Formula  Space group  System  Theory  Remark  Result  measured
CaZrTa2O8 (calcium zirconium tantalum oxide)  C2  -  PBEsol  -  conduction-band effective mass 1.14 m0  -
SbNbCl8  Cmmm  -  PET-MAD-S 1.6 (machine-learned potential)  doubtful: it includes the strain energy of another functional's geometry  formation energy from the elements -1.13 eV per atom  -
Ti3MoSi4 (titanium molybdenum silicide)  Pmmm  -  LDA+SOC  -  density of electronic states g(E) within roughly 0.2 eV on either side of the Fermi level 0.638 states/eV per atom  -
ZrTa2TiSi4  Pmm2  -0.75% uniaxial strain along [010]  PBE  -  calculated E_g 0.00 eV  -
BiAlO3 (bismuth aluminum oxide)  R3m  (0001) biaxial strain, ε_∥ = +2.4%, ε_⊥ = 0  revTPSS  -  strain energy E_s 14.27 meV atom⁻¹; direction-averaged in-plane stress σ_ip (positive for tension) 8.457 GPa  -
C15 MgZn2  Fd-3m  -  r²SCAN  -  frequency of the lowest Γ-point optical mode (negative values denote imaginary frequencies) 85.25 cm^-1  -
La-Mn-Sn compound La3Mn2Sn7  P2/m  -  PBE  -  highest spin moment of any atom 2.830 μ_B  -
GeSn4C  Cm  -  PBEsol  -  mean atomic volume 25.4 Å^3/atom  -
Fe-Rh-Co compound Fe2RhCo  Cmcm  (001) plane strained biaxially by +1.5%  PBE  -  density of electronic states g(E) within roughly 0.2 eV on either side of the Fermi level 0.920 states/eV per atom; spin polarisation of the electronic states near the Fermi level -71.97 %; highest spin moment of any atom 2.972 μ_B; direction-averaged in-plane stress σ_ip (positive for tension) 4.713 GPa  -
TlGaSeTe  R3m  -  MACE-MPA-0+D3(BJ) (machine-learned potential)  -  formation energy from the elements -0.25 eV per atom  -
Ba2YCu4O8 (barium yttrium copper oxide)  Cmmm  -  PBE  -  formation energy from the elements -1.67 eV per atom  -
ScAs (scandium arsenide)  Fm-3m  lattice parameters set to ScP values  PW91  -  electronic density of states at the Fermi level N(E_F) 0.128 states/eV per atom  -
HfVPtSe6  P3m1  -  AM05  -  calculated E_g 0.00 eV  -
Co-Ni-Cu compound CoNi2Cu3  Cm  -  r²SCAN  doubtful: it includes the strain energy of another functional's geometry  formation energy from the elements 0.13 eV per atom  -
In2BSb3  Imm2  -  PBEsol  -  density 5.977 g cm⁻³; average nearest-neighbor distance 2.466 Å; length of lattice vector a 4.221 Å; b 12.84 Å; cell parameter along the c axis 6.210 Å; mean bond length between the B site and its 4 nearest neighbours 2.346 Å  -
Mn-Co-Pd compound Mn2CoPd  P4/mmm  -  LDA  -  density of electronic states g(E) within roughly 0.2 eV on either side of the Fermi level 0.612 states/eV per atom; mean carrier speed at the Fermi energy 2.835 10⁵ m/s; spin polarisation of the electronic states near the Fermi level 48.16 %; highest spin moment of any atom 3.425 μ_B  -
In6SbAs2P3  P31m  (0001) plane strained biaxially by -1%  PBEsol0  -  calculated minimum direct band gap 1.025 eV  -
BiSbSeTe2  R3m  -  PET-OMat-S+D3(BJ) (machine-learned potential)  -  C44 30.99 GPa  -
PbTiI6  R3  -  PET-OMat-S+D3(BJ) (machine-learned potential)  -  bulk modulus B_0 12 GPa  -
LaYSc2O6 (lanthanum yttrium scandium oxide)  P3m1  -  MACE-MPA-0 (machine-learned potential)  -  mean atomic volume 13.3 Å^3/atom  -
wurtzite AlN  P63mc  -  MACE-MPA-0 (machine-learned potential)  -  mean atomic volume 10.7 Å^3/atom  volume = 10.43 Å³/atom (diffraction)
Bi2S3  -  sheet, +2.4% biaxial strain in its plane  PBE  -  strain energy E_s 8.597 meV atom⁻¹; average in-plane stress (tensile positive) 2.062 N/m  -
Mn3SnAs (manganese tin arsenide)  R-3m  -  r²SCAN  not the ground state  calculated E_g 0.00 eV  -
Na-Gd-Ga compound NaGdGa6  P4/mmm  (110) plane strained biaxially by -3%  PBE  -  strain perpendicular to the (110) plane 2.499 %  -